First-principles data

1. BaH2S2 (space group R-3m, No. 166): r²SCAN V/N 22.0 Å^3/atom
2. YSeCl (space group P2_1/m, No. 11): HSE calculated direct gap Eg^dir 3.72 eV
3. layered monoclinic GeS2: r²SCAN+rVV10 V/N 25.8 Å^3/atom; vs expt.: volume 25.78 Å³/atom (diffraction)
4. Li2MgGeO4 (space group P4_122, No. 91): r²SCAN electronic dielectric constant 3.28, frequency of the softest optical mode at the Brillouin-zone center 149 cm^-1, top of the phonon spectrum at Γ with the LO–TO correction applied 773 cm^-1, ω_min of the polar optical modes 149 cm^-1, birefringence Δn at zero frequency 1.55
5. BiSbO3 (space group Cc): r²SCAN+rVV10 ΔHf -1.40 eV atom⁻¹
6. AgYTe2 (space group P3m1, No. 156): r²SCAN me* 0.72 mₑ
7. CaNiH3 (space group Pm-3m, No. 221): r²SCAN electrical resistivity due to phonon scattering at 300 K in the direction of highest conductivity, calculated with r²SCAN 2.64 μΩ-cm, ratio of the largest to the smallest principal resistivity calculated with r2SCAN 1, Ziman resistivity ρe-ph at T = 77 K 0.13 μΩ-cm, temperature coefficient of the phonon-limited resistivity at 300 K in r2SCAN 0.80 % per K, Drude mean free time of electrons at 300 K from the r2SCAN functional 67.9 fs, unscreened plasma frequency ωp from the r²SCAN functional 5.23 eV
8. LiZr5Te4 (space group I-4): r²SCAN+rVV10 V/N 23.2 Å^3/atom
9. λ-PrBO3: r²SCAN ΔHf -3.28 eV atom⁻¹
10. OsTe2 (space group Pnnm, No. 58): r²SCAN relative coherence contribution to the lattice thermal conductivity at 300 K (BTE, r2SCAN) 0.0 %, r2SCAN anisotropy ratio (max/min) of the lattice thermal conductivity κL at 300 K 1.6, lattice thermal conductivity along the least conductive direction at 300 K (r2SCAN) 24.44 W m⁻¹ K⁻¹, mean relative phonon linewidth at 300 K (r2SCAN) 0.2 %, largest principal value of the r2SCAN BTE lattice thermal conductivity tensor at 300 K 38.88 W m⁻¹ K⁻¹, thermal-conductivity-weighted median phonon mean free path at 300 K from r2SCAN BTE calculations 85.2 nm
11. Li2ZnGeO4 (space group Pmn2_1, No. 31): r²SCAN+rVV10 highest zone-centre vibrational wavenumber excluding the longitudinal-optical (LO) shift 766 cm^-1, ν (strongest Raman line) 742 cm^-1, scattering efficiency S of the strongest band at Raman shifts above 50 cm⁻¹ 79.6 10⁻⁹ per cm and steradian, total Raman scattering efficiency above 50 cm⁻¹ (excluding LO modes) 212.1 10⁻⁹ per cm and steradian, contribution of the strongest Raman mode to the total peak area above 50 cm⁻¹ (without longitudinal optical modes) 38 %
12. Al2WO6 (space group R3, No. 146): r²SCAN+rVV10 ΔHf -2.79 eV atom⁻¹